6R-TaS2 (R3m), Li substituting for Ta (site 2 of 2), 1 in 8 by TM => average DOS within approximately ±0.4 eV of the Fermi level 0.462 states/eV per atom
S5Te2Zn7 (Cm, #8), Zn_Te^0 center (site 1 of 2), 28-atom host supercell by HSE => calculated largest Eg near the Fermi energy 0.954 eV, calculated energy gap between occupied and unoccupied states 0.954 eV
BaPd5Ga2 (Immm), (100) surface, 9.9 Å film by GGA-PBEsol => average DOS within approximately ±0.2 eV of the Fermi level 0.320 states/eV per atom
In2NY6 (Fm-3m, #225), Ge_In center, 1/8 substitution by HSE (remark: doubtful) => substitution energy 0.2 eV
Sc6C2Bi3 (I4/mmm), (101) surface, 13.0 Å film by HSE => work function Φ 3.1 eV
MnNi3Sc2 (P6_3/mmc, #194) by r²SCAN (remark: doubtful) => volume per atom 14 Å³/atom
AlCa4Sn3 (I4/mcm, #140) by PET-OMat-S (machine-learned potential) => C44 21.69 GPa, Poisson's ratio (Hill) 0.237, polycrystalline longitudinal sound velocity 4.198 km/s, transverse sound velocity vt of the polycrystalline aggregate 2.465 km/s, Debye temperature ΘD from the average sound velocity 267.7 K
AsNb6P7Ta2 (Amm2, #38), W_Nb center (site 4 of 4), 1/12 substitution by r²SCAN => length of lattice vector a 3.351 Å, length of lattice vector b 6.677 Å, c-axis length 22.89 Å, average distance from the impurity site to the 6 nearest atoms 2.529 Å, change in average atomic volume -0.766 %
A15 Nb3Te, Sc_Nb center, 1/24 substitution by GGA-PBEsol => average DOS within approximately ±0.4 eV of the Fermi level 0.516 states/eV per atom
AgIr3Sc4 (R-3m, #166) by PET-OMat-S (machine-learned potential) => volume per atom 18 Å³/atom
CuS8Sc4Y (R3m, #160) by r2SCAN+D3(BJ)-ATM => calculated largest Eg near the Fermi energy 1.245 eV, calculated energy gap between occupied and unoccupied states 1.245 eV
Al3Au4La2Si (P-4m2, #115), Zn_Au center (site 1 of 3), 1/16 substitution by r²SCAN => substitution energy 0.6 eV
MgO10P2V2 (C2/m, #12), Va_O^0 center (site 1 of 4), 30-atom host supercell by GGA-PBEsol => calculated largest Eg near the Fermi energy 2.201 eV, calculated energy gap between occupied and unoccupied states 0.000 eV
MgTa2O6 (P42/mnm), Mn substituting for Mg, 1 in 4 by EV93 => total spin magnetic moment of the cell 5 μ_B
Rb2S4ScY, (11-20) slab, roughly 8 Å in thickness, outermost Rb sites occupied by Na by HSE => EA 1.5 eV
Ag4Cu (Pmmm, #47), (110) face, 6.8 Å thick film by EAM (force field) => surface energy σ 0.9 J m-2
CoGeMn (P6_3/mmc, #194), vanadium substituting for Ge, 1/12 substitution by r²SCAN (remark: doubtful) => average DOS within approximately ±0.4 eV of the Fermi level 0.608 states/eV per atom, spin polarization near EF -18.98 %, total spin magnetic moment of the cell 45.05 μ_B, max. atomic spin moment ms 3.352 μ_B
FeIn2S4 (I-42m) by HSE => calculated largest Eg near the Fermi energy 1.745 eV, calculated energy gap between occupied and unoccupied states 1.745 eV, max. atomic spin moment ms 3.501 μ_B [experiment: FeIn2S4 (alloy, Fd-3m): band gap = 1.45 eV (80 K, optical transmission)]
Ba3CuIn (C2/m, #12), (010) face, 8.6 Å thick film by HSE => work function Φ 2.2 eV
InSSbSe2 (P3m1, #156), ultrathin sheet, 1 ML by revTPSS => hole effective mass (harmonic mean over directions) 0.385 mₑ
Ce3SnS8 (Pm-3m) by LDA => calculated band gap 0.0 eV
MgY2ScC (P4/mmm), neutral Mg vacancy, 40-atom cell by r2SCAN+SOC => average DOS within approximately ±0.4 eV of the Fermi level 0.742 states/eV per atom
B2Cu2SSe3 (C2, #5), As_S center, 1/4 substitution by DD-RSH-CAM => calculated largest Eg near the Fermi energy 1.452 eV, total spin magnetic moment of the cell 1 μ_B, max. atomic spin moment ms 0.175 μ_B
AuIn2Ni2 (P4/mbm, #127), (100) face, 10.3 Å thick film by HSE (remark: doubtful: it includes the strain energy of another functional's geometry) => surface energy σ 1.4 J m-2